{"formula": "Al6Ni5Pd", "sg": "C2/m", "case": "-1.5% biaxial strain in the (010) plane", "xc": "PBEsol", "computed band-gap energy [eV]": 0.0}
{"formula": "W3TaSe8", "sg": "Pmm2", "case": "+1.5% biaxial strain in the (010) plane", "xc": "PBEsol", "computed band-gap energy [eV]": 0.0}
{"formula": "CdHgSTe", "sg": "P3m1", "case": "+0.75% uniaxial strain along [11-20]", "xc": "HSE03", "remark": "doubtful: the step to a band edge, which was taken from another method's bands, may not hold here", "computed band-gap energy [eV]": 0.2}
{"formula": "2H-WSSe", "sg": "P63mc", "case": "+2% biaxial strain in the (0001) plane, other dimensions held", "measured": "WSSe (P3m1): optical gap = 1.9 eV (film, 1 layer, 0 K, photoluminescence)", "xc": "HSE06@PBE", "computed band-gap energy [eV]": 1.2}
{"formula": "Ru4CSi3", "sg": "R3", "xc": "rSCAN", "remark": "doubtful: the gap is so narrow that the bands may be crossed or inverted", "computed band-gap energy [eV]": 0.1}
{"formula": "RuMoN2", "sg": "P3m1", "case": "at 10 GPa", "xc": "PBE+rVV10L", "computed band-gap energy [eV]": 0.0}
{"formula": "lead hafnium oxide (PbHfO3)", "sg": "P4mm", "case": "+1.6% uniaxial strain along [001], other dimensions held", "measured": "unstrained PbHfO3 (perovskite, Pbam): band gap = 3.4 eV (optical measurement)", "xc": "PBE", "computed band-gap energy [eV]": 2.3}
{"formula": "rock-salt indium(III) nitride", "sg": "Fm-3m", "case": "on the lattice of ZrN", "measured": "unstrained InN (phase not stated): band gap = 0.7 eV (typical value)", "xc": "PBE", "computed band-gap energy [eV]": 0.3}
{"formula": "Al4ZnAg2Pd", "sg": "Amm2", "case": "+1.6% biaxial strain in the (010) plane", "xc": "PBEsol", "computed band-gap energy [eV]": 0.0}
{"formula": "MgSO4", "sg": "Cmcm", "xc": "HSE06@PBE", "computed band-gap energy [eV]": 7.7}
{"formula": "Hf6S10TeSe", "case": "ultrathin sheet, +1% biaxial strain in its plane", "xc": "HSE06", "computed band-gap energy [eV]": 1.5}
{"formula": "ordered Ge0.25Si0.75", "sg": "Pmm2", "case": "at 4 GPa", "xc": "PBEsol", "computed band-gap energy [eV]": 0.3}
{"formula": "GeS", "case": "sheet, +2.4% biaxial strain in its plane", "xc": "PBE", "remark": "doubtful: it relaxed to a cell whose proportions differ from the given one's by over 8%", "computed band-gap energy [eV]": 1.9}
{"formula": "WC-type tantalum mononitride", "case": "-4.5% biaxial strain in the (0001) plane", "measured": "unstrained TaN (ε, hexagonal, P-62m): band gap = 0 eV (a metal, no gap)", "xc": "PBE", "computed band-gap energy [eV]": 0.0}
{"formula": "ordered Cd0.5Zn0.5S", "sg": "P3m1", "case": "-1% biaxial strain in the (0001) plane", "xc": "GLLB-SC", "computed band-gap energy [eV]": 2.7}
{"formula": "ordered Sn0.25Ge0.75Te", "sg": "Cm", "xc": "PBE0", "computed band-gap energy [eV]": 1.3}